DFT results

Task: estimate the r2SCAN result for NaSrGeRuO6 [P4/nmm].
Answer: maximum magnetic moment on an individual atom 1.40 μB, volume magnetization μ0M 0.00 T and energy change from FM to the most stable non-FM ordering -90 meV per magnetic atom

Q: What does r2SCAN give for Zr6AlGe [Cm]?
A: The enthalpy of formation is -0.42 eV/atom.

Task: estimate the HSE06 result for ruthenium monosilicide (RuSi) [P63/mmc].
Answer: theoretical electronic band gap 0.00 eV
In experiments on RuSi (P213), the band gap is 0.26 eV (electrical transport).

Q: What does PBEsol give for yttrium dititanate (Y2Ti2O7) [C2/m]?
A: The volume is 14.5 Å³ per atom.
Measurements on Y2Ti2O7 (Fd-3m) find a volume of 11.70 Å³/atom (293 K, diffraction).

Task: estimate the r2SCAN+U result for Lu2VO5 [P212121].
Answer: volume 12.1 Å³ per atom

Task: estimate the r2SCAN result for Sr3MnO4 [Pca21].
Answer: theoretical electronic band gap 1.34 eV

Q: What does r2SCAN give for La2HfO5 [P21/c]?
A: The ρ is 7.91 g cm⁻³, the energy above the lowest-energy combination of other phases is 16 meV/atom and the cohesive energy per atom is 7.33 eV/atom.

Q: What does r2SCAN give for TaFe6P4 [P-6m2]?
A: The enthalpy of formation is -0.37 eV/atom.

Q: What does r2SCAN give for an Al6MoO12(0001) slab [R-3]?
A: The surface formation energy is 1.24 J/m2.

Task: estimate the r2SCAN+rVV10 result for Co2ZrSe3 [R-3m].
Answer: maximum magnetic moment on an individual atom 1.55 μB, volume magnetization μ0M 0.00 T, absolute value of the spin polarization at EF 0.00 % and energy change from FM to the most stable non-FM ordering -91 meV per magnetic atom

Q: What does r2SCAN give for Mn2Ga6P [I4/mcm] (no spin)?
A: The volume is 16.2 Å³ per atom.

Task: estimate the r2SCAN result for LuGaO [P42/mmc].
Answer: magnetic moment per atom 0.00 μB per atom

Task: estimate the r2SCAN+U result for CuFeO2 [Pca21].
Answer: ρ 4.41 g cm⁻³ and energy above the lowest-energy combination of other phases 133 meV/atom
Experimentally, CuFeO2 (delafossite, R-3m) has a density of 5.41 g/cm³.

Q: What does r2SCAN give for Li5BiO [P4/nmm]?
A: The volume is 16.7 Å³ per atom.

Task: estimate the r2SCAN+rVV10 result for AsTeF [P21].
Answer: magnetic moment per atom 0.00 μB per atom

Q: What does r2SCAN+U+rVV10 give for Mn2Fe2O5 [P3m1]?
A: The maximum magnetic moment on an individual atom is 4.09 μB, the volume magnetization μ0M is 0.00 T and the energy change from FM to the most stable non-FM ordering is -174 meV per magnetic atom.

Q: What does r2SCAN give for Ti2GaSi [P4/mbm]?
A: The enthalpy of formation is -0.67 eV/atom.

Task: estimate the r2SCAN+U result for Fe5O8 [C2/m].
Answer: bulk elastic modulus 162 GPa

Q: What does r2SCAN+D4 give for Hf2Te [P-3m1]?
A: The enthalpy of formation is -0.41 eV/atom.

Q: What does r2SCAN+rVV10 give for ScB3S6 [P-6]?
A: The magnetic moment per atom is 0.00 μB per atom.

Q: What does HSE06 give for PtI2Br2 [Cmmm]?
A: The theoretical electronic band gap is 0.98 eV.

Q: What does r2SCAN give for yttrium arsenate (YAsO4) [Cmcm]?
A: The theoretical smallest direct band-gap energy Eg,dir is 4.66 eV.

Task: estimate the r2SCAN result for SrRh2Se4 [P2/c].
Answer: enthalpy of formation -0.87 eV/atom

Task: estimate the r2SCAN result for MnZr3N5 [C2/m].
Answer: ρ 6.35 g cm⁻³, energy above the lowest-energy combination of other phases 37 meV/atom, cohesive energy per atom 6.41 eV/atom and total density of states (TDOS) at EF 0.09 per eV per atom